{"compound": "brownmillerite-type Sr₂Co₂O₅", "space_group": "Ima2", "method": "r2SCAN0", "theoretical electronic band gap [eV]": 3.98}
{"compound": "1T-ZrSe₂", "method": "LDA", "theoretical electronic band gap [eV]": 0.00, "expt.": "band gap 1.18 eV"}
{"compound": "orthorhombic Ru₂Si₃", "method": "BLYP", "theoretical electronic band gap [eV]": 0.51, "expt.": "band gap 1.08 eV (orthorhombic, single crystal, from intrinsic conduction, high-temperature resistivity)"}
{"compound": "CaMg2Bi2", "space_group": "P-3m1", "system": "on the r2SCAN+rVV10 structure", "method": "G0W0@r2SCAN", "theoretical electronic band gap [eV]": 1.48}
{"compound": "Sr2PbO4-type Cd₂SnO₄", "system": "with r2SCAN cell and atomic positions", "method": "DD-RSH-CAM with spin-orbit coupling", "theoretical electronic band gap [eV]": 2.96}
{"compound": "SbSBr", "space_group": "Pnma", "method": "HSEsol", "theoretical electronic band gap [eV]": 2.35, "expt.": "band gap 2.2 eV (single crystal, photoconductivity spectrum)"}
{"compound": "BiCuOSe", "space_group": "P4/nmm", "method": "HSE", "theoretical electronic band gap [eV]": 1.15, "expt.": "band gap 0.8 eV (ZrSiCuAs type, indirect)"}
{"compound": "chalcopyrite CuGaTe₂", "system": "r2SCAN+rVV10 optimized structure", "method": "HSE06 with spin-orbit coupling", "theoretical electronic band gap [eV]": 1.14, "expt.": "band gap 1.24 eV (at about 300 K)"}